Calculated properties

r2SCAN predicts that Ti₄Co₇Ni (P2/m) (at 20 GPa) (remark: without LO-TO splitting) has a highest Γ-point phonon frequency of 452 cm-1.
r2SCAN gives SrCa₂Bi₂ (P-3m1) (remark: without LO-TO splitting) a highest Γ-point phonon frequency of 179 cm-1.
SevenNet-l3i5+D3(BJ) (machine-learned potential) predicts that ScSbO₄ (P2/c) (remark: without LO-TO splitting) has a highest Γ-point phonon frequency of 737 cm-1.
PBEsol predicts that NaIn₃P₂Se₂ (P-4m2) (remark: without LO-TO splitting) has a highest Γ-point phonon frequency of 322 cm-1.
r2SCAN predicts that TiNbPtAl₃ (Amm2) (remark: without LO-TO splitting) has a highest Γ-point phonon frequency of 370 cm-1.
PBEsol gives InTaO₄ (I4₁md) (remark: without LO-TO splitting) a highest Γ-point phonon frequency of 818 cm-1. Measurements on InTaO4 (P2/c) find a highest zone-centre phonon of 829 cm⁻¹ (powder, Raman scattering).
r2SCAN gives InS (Pnnm) (-0.5% biaxial strain in the (100) plane) (remark: without LO-TO splitting) a highest Γ-point phonon frequency of 341 cm-1. Experimentally, unstrained InS (Pnnm) has a highest zone-centre phonon of 317.6 cm⁻¹ (single crystal, 300 K, Raman scattering).
PBEsol predicts that Ga₂GeSe (I-42d) (at 8 GPa) (remark: without LO-TO splitting) has a highest Γ-point phonon frequency of 325 cm-1.
PBEsol predicts that BeAg₂GeS₄ (I-42m) (remark: without LO-TO splitting) has a highest Γ-point phonon frequency of 559 cm-1.
r2SCAN gives Sr₂Cu (Pnnm) (remark: without LO-TO splitting) a highest Γ-point phonon frequency of 134 cm-1.
r2SCAN predicts that wurtzite InAs (P6₃mc) (-0.8% uniaxial strain along [0001]) (remark: without LO-TO splitting) has a highest Γ-point phonon frequency of 213 cm-1. In the lab, InAs (P63mc) shows a highest zone-centre phonon of 217.2 cm⁻¹ (nanostructure, 78 K, Raman scattering).
r2SCAN gives TaW₃ (Immm) (-2% biaxial strain in the (001) plane) (remark: without LO-TO splitting) a highest Γ-point phonon frequency of 232 cm-1.
r2SCAN gives Rb₂NaIrCl₆ (I4/m) (remark: without LO-TO splitting) a highest Γ-point phonon frequency of 338 cm-1.
HSE06 gives Ca₂IrCuN₂ (Pmmm) (remark: without LO-TO splitting) a highest Γ-point phonon frequency of 952 cm-1.
r2SCAN gives FePt2Rh (I-4m2) (at 4 GPa) (remark: without LO-TO splitting) a highest Γ-point phonon frequency of 199 cm-1.
r2SCAN predicts that TlSbBr₆ (C2/m) (remark: without LO-TO splitting) has a highest Γ-point phonon frequency of 235 cm-1.